Ag2 Al1 Ga1 S3 Te1 (space group P1, triclinic) by HSE06 → formation enthalpy -0.66 eV atom⁻¹
Hg1 Mg3 Se4 (space group P-43m, cubic), +2.4% biaxial strain in the (111) plane, other dimensions held by HSE06 → calculated band-gap energy 2.07 eV
K2NaRhI4Br2 (space group C2/m) by r²SCAN+D3(BJ) → calculated band-gap energy 1.46 eV
silicon (space group Cmcm, orthorhombic) by optB88-vdW → average volume per atom 15.7 Å³/atom [measured: Si (Fd-3m): volume 20.02 Å³/atom (diffraction)]
Ti5Pd (space group Cmmm), +3% uniaxial strain along [100] by r²SCAN → a-axis lattice constant 4.542 angstrom, lattice constant b 13.87 angstrom, unit-cell parameter c 3.156 angstrom, ρ_calc 5.778 g/cc, average nearest-neighbor distance ⟨dNN⟩ 2.735 angstrom, minimum first-shell coordination distance d_min of Pd 2.696 angstrom
zirconium monosulfide (space group P4/nmm, tetragonal), -1% biaxial strain in the (001) plane by LDA (VWN) → DOS near EF (about ±0.2 eV) 0.722 states/eV per atom, mean Fermi speed 4.284 10⁵ m/s
Ca2 Ga1 Pt2 (space group Immm, orthorhombic) by BEEF-vdW → formation enthalpy -0.93 eV atom⁻¹
Ga2 Ge1 Sn1 Sr3 (space group Imm2, orthorhombic) by PBEsol (remark: without LO-TO splitting) → highest phonon wavenumber at q = 0 (without LO–TO splitting) 251 cm⁻¹
Zr4TiCu (space group P4/mmm) by HSEsol → DOS near EF (about ±0.2 eV) 0.871 states/eV per atom
Ge2 Si3 Sn1 (space group I-4m2, tetragonal), -3.6% uniaxial strain along [001] by r²SCAN → strain-induced change in total energy 9.685 meV per atom, applied uniaxial stress (σ > 0 for tension) -3.549 GPa
RbYF4 (space group P4/mmm) by PET-MAD-S 1.6 (machine-learned potential) → average volume per atom 16.2 Å³/atom
Pb3Si3Ge2 (space group Pmm2) by PET-MAD-S 1.6 (machine-learned potential) → B0 54 GPa
Cd2 F1 N1 (space group I4₁/amd, tetragonal) by PET-MAD-S 1.6 (machine-learned potential) → frequency of the lowest Γ-point optical mode (negative values denote imaginary frequencies) -38.17 cm⁻¹
Al1 As1 In2 Sb2 (space group P3m1, trigonal), +2% biaxial strain in the (0001) plane, other dimensions held by PET-OMat-S (machine-learned potential) → frequency of the lowest Γ-point optical mode (negative values denote imaginary frequencies) 21.98 cm⁻¹
Nb1 Ru2 Ti1 (space group Fm-3m, cubic) by PBEsol → average volume per atom 14.8 Å³/atom
Ba1 Li1 Sb2 Sc1 (space group I-4m2, tetragonal) by MACE-MPA-0 (machine-learned potential) → c44 11.54 GPa, ν (Hill average) 0.287, polycrystalline longitudinal sound velocity 3.105 km s⁻¹, polycrystalline transverse sound velocity 1.698 km s⁻¹, Debye temperature from elastic wave velocities 180.7 K